{"formula": "HfGe2N4", "sg": "Fd-3m, cubic", "xc": "DFT (r2SCAN)", "harmonic average of the effective mass of holes over crystal directions [m0]": 0.877, "enthalpy of mixing ΔH_mix from the Fd-3m end members Ge3N4 and Hf3N4 [meV per atom]": 170.2}
{"formula": "Hf2Sn3S5Se5", "sg": "P3m1, trigonal", "xc": "PBE+D3(BJ)", "CBM effective mass [m0]": 0.47}
{"formula": "WC", "case": "slab model of the (11-20) surface, around 9 Å in thickness", "xc": "optB88-vdW", "work function Φ [eV]": 4.90}
{"formula": "CuSnO2", "sg": "P4mm, tetragonal", "case": "two-dimensional crystal, number of layers: 3", "xc": "PBE+D3(BJ)", "average distance from each atom to its closest neighbor [Å]": 2.026, "thickness d from the bottommost to the topmost atom [Å]": 10.19}
{"formula": "luzonite-type InGa3P4", "xc": "GLLB-SC", "harmonic average of the effective mass of holes over crystal directions [m0]": 0.241}
{"formula": "Al6AsPN4", "sg": "Cm, monoclinic", "xc": "DFT-PBE", "CBM effective mass [m0]": 0.37}
{"formula": "CaIn2As2", "sg": "P63/mmc, hexagonal", "case": "neutral Li interstitial (Li_i), 30-atom supercell, referenced to the pure elements", "xc": "RPBE", "remark": "doubtful: it includes the strain energy of another functional's geometry", "E_form [eV]": 0.21}
{"formula": "PbCdSSe", "sg": "R3m, rhombohedral", "case": "(11-20)-oriented surface, 6.3 Å thin film", "xc": "PBE0@PBE", "computed minimum vertical band gap [eV]": 3.143}
{"formula": "In2AlPAs2", "sg": "P3m1", "case": "(11-20) surface, 6.3 Å film", "xc": "DFT-PBE", "average distance from each atom to its closest neighbor [Å]": 2.516, "slab thickness d between the centres of the outermost atoms [Å]": 4.902, "minimum interatomic distance [Å]": 2.450}
{"formula": "cuprite-type Ag2O", "case": "(111)-oriented surface, 10.9 Å thin film", "xc": "HSEsol", "computed electronic band gap [eV]": 1.47, "experiment": "Ag2O (Pn-3m): band gap 1.46 eV (p-type)"}
{"formula": "NaAg4Br5", "sg": "C2/m", "xc": "PET-OMat-S (machine-learned potential)", "mean atomic volume [Å³/atom]": 25.4}
{"formula": "Ga2SeS", "sg": "P63mc, hexagonal", "case": "two-dimensional crystal, number of layers: 2", "xc": "r2SCAN+D3(BJ)", "remark": "doubtful", "valence band maximum below the vacuum level [eV]": 5.73}
{"formula": "FeNiF4", "sg": "Cmmm, orthorhombic", "case": "neutral H interstitial (H_i), 24 atoms per supercell", "xc": "AM05", "net spin magnetic moment per cell [μ_B]": 8.999, "largest single-site spin moment (m_max) [μ_B]": 3.576}
{"formula": "alpha-NaFeO2-type SrHfN2", "case": "(11-20)-oriented surface, 9.9 Å thin film", "xc": "HSE06@PBE", "electron affinity [eV]": 1.58}
{"formula": "AlPO4", "sg": "I-4, tetragonal", "xc": "DFT-PBEsol", "computed electronic band gap [eV]": 5.74, "experiment": "AlPO4 (phase not stated): optical gap 8.1 eV"}
{"formula": "Mo4S6TeSe", "sg": "Cm", "case": "neutral S-on-Mo antisite (site 4 of 4), 24-atom cell", "xc": "r2SCAN+D3(BJ)", "computed gap between the highest occupied and lowest unoccupied levels [eV]": 0.061}
{"formula": "FeNiAs4", "sg": "R-3m, rhombohedral", "case": "(11-20)-oriented surface, 6.1 Å thin film", "xc": "rSCAN", "remark": "doubtful", "work function Φ [eV]": 4.99}
{"formula": "Nb2AlGa5", "sg": "Cmmm", "xc": "DFT-PBE", "average nearest-neighbor distance around Al (CN = 12) [Å]": 2.836}
{"formula": "Zn5S4Se", "sg": "R3m, rhombohedral", "xc": "DFT-PBE", "ΔHf [eV/atom]": -0.79}
{"formula": "ferroelectric LiTaO3", "sg": "R3c, rhombohedral", "case": "(11-20)-oriented surface, 7.7 Å thin film", "xc": "HSE06@PBE", "valence band maximum below the vacuum level [eV]": 8.19}
{"formula": "Sc2ZnAl", "sg": "Fm-3m, cubic", "case": "(110)-oriented surface, 7.1 Å thin film", "xc": "DFT-PBEsol", "surface formation energy [J/m2]": 1.48}
{"formula": "GaSb", "case": "slab model of the (10-10) surface, approx. thickness 11 Å, As instead of the outermost Sb", "xc": "DFT-PBE", "electron affinity [eV]": 4.16}
{"formula": "hexagonal Na3Sb", "sg": "P63/mmc", "case": "(0001) surface, 9.5 Å film", "xc": "DFT (r2SCAN)", "average distance from each atom to its closest neighbor [Å]": 3.074, "slab thickness d between the centres of the outermost atoms [Å]": 7.605, "minimum interatomic distance [Å]": 3.072}
{"formula": "Bi4Sb4SeS3Te8", "case": "two-dimensional crystal", "xc": "DFT-PBEsol", "remark": "doubtful", "electron affinity [eV]": 4.12}
{"formula": "AlAs", "case": "substitutional Si on the As site (Si_As), site fraction 1/16", "xc": "DFT-PBE", "a [Å]": 5.735, "average bond length at the dopant site (4 nearest neighbors) [Å]": 2.440, "ΔV/V (per-atom volumes) [%]": 0.091}
{"formula": "Ta2VC3", "sg": "I4/mmm, tetragonal", "case": "neutral C vacancy defect (Va_C) (next to 2 Ta and 4 V), 30-atom supercell, referenced to the pure elements", "xc": "DFT-PBE", "remark": "doubtful: it includes the strain energy of another functional's geometry", "E_form [eV]": -0.20}
{"formula": "NaPb3", "sg": "Pm-3m, cubic", "xc": "DFT-PBEsol", "a [Å]": 4.850, "experiment": "a = 4.888 Å"}
{"formula": "PdAg2", "sg": "C2/m, monoclinic", "case": "(100)-oriented surface, 6.9 Å thin film", "xc": "EAM (force field)", "surface formation energy [J/m2]": 1.07}
{"formula": "InGaP2", "sg": "R-3m, rhombohedral", "case": "substitutional Ge on the P site (Ge_P), site fraction 1/14", "xc": "DFT-PBE", "density of states N(E) averaged over approximately EF ± 0.4 eV [states/eV per atom]": 0.311}
{"formula": "Al5PAs3Sb", "sg": "R3m, rhombohedral", "xc": "DFT-PBE", "polycrystalline shear wave velocity [km/s]": 3.292, "ΘD (elastic) [K]": 376.3}
{"formula": "GeSi4C", "sg": "P3m1", "xc": "DFT-PBE", "remark": "doubtful: it includes the strain energy of another functional's geometry", "ΔHf [eV/atom]": 0.30}
{"formula": "γ-GaSe", "sg": "R3m, rhombohedral", "case": "two-dimensional crystal, 1-layer slab", "xc": "DFT (LDA)", "remark": "doubtful: it includes the strain energy of another functional's geometry", "ΔHf [eV/atom]": -0.54}